Simulation summary

rhombohedral PtNiTe₂ (No. 160) (+1.5% (0001) biaxial strain) was studied in PBE+D3(BJ), where its lattice constant a equals 3.939 Å, its unit-cell edge length c equals 18.60 Å, its D_calc equals 10.14 g cm⁻³, its average nearest-neighbor distance equals 2.555 Å, its shortest Pt–neighbor distance in the first coordination shell equals 2.603 Å and its longest Pt–neighbour distance in the first coordination sphere equals 2.625 Å. orthorhombic PtAuGe₂ (No. 58) was studied in SevenNet-l3i5 (machine-learned potential), where its enthalpy of formation equals -0.23 eV atom⁻¹. Within revPBE, trigonal molybdenum sulfoselenide (No. 164) (+3.6% (0001) biaxial strain) is found to have a calculated E_gap of 0.35 eV. As measured, MoSeS (P3m1) has an optical gap of 1.68 eV (film, 1 layer, photoluminescence). Within PBE, orthorhombic MnCoPt₂ (No. 47) is found to have an enthalpy of formation of -0.25 eV atom⁻¹. BaTaO3 (Pm-3m) was studied in PBE, where its bulk modulus equals 178 GPa. NaCuHg (P-6m2) was studied in RPBE (remark: doubtful: it relaxed to a cell whose proportions differ from the given one's by over 8%), where its frequency of the lowest Γ-point optical mode (negative values denote imaginary frequencies) equals 63.40 cm-1. Within PBE, LiBiO3 (R-3c) is found to have an average volume per atom of 12.4 Å³ per atom. Within HSE06, a two-dimensional crystal of ZrTiP₂Cl₂ (remark: doubtful) is found to have an EA of 4.50 eV. Within PET-MAD-S 1.6+D3(BJ) (machine-learned potential), tetragonal MgGaAlSe₄ (No. 82) (at 4 gigapascals) is found to have an average volume per atom of 23.0 Å³ per atom. Ta2NbP3 (P-6m2) was studied in r2SCAN+rVV10, where its density of states N(E) averaged over approximately EF ± 0.2 eV equals 0.154 states/eV per atom. Within MACE-MPA-0 (machine-learned potential), rhombohedral Sc₂Y₃In₃O₁₂ (No. 146) is found to have an average volume per atom of 13.5 Å³ per atom. Within PBEsol, orthorhombic Zr₂SiPb (No. 31) (-3% [010] uniaxial strain) is found to have an elastic strain energy of 6.366 meV/atom and a stress along the uniaxial loading direction (positive for tension) of -3.364 GPa.